Benchmark for NaPrP2S6 (P21/c)

Volume
- experiment: 22.27 Å³/atom (298 K, diffraction)
- calculated, r2SCAN: 22.86 Å³/atom